Task: estimate the r2SCAN+rVV10 result for rhombohedral CaZrO₃ (R3̄).
Answer: formation energy -3.63 eV/atom
As measured, CaZrO3 (Pnma) has a formation enthalpy of -1767 kJ/mol (298 K, Kubaschewski's thermochemical tables).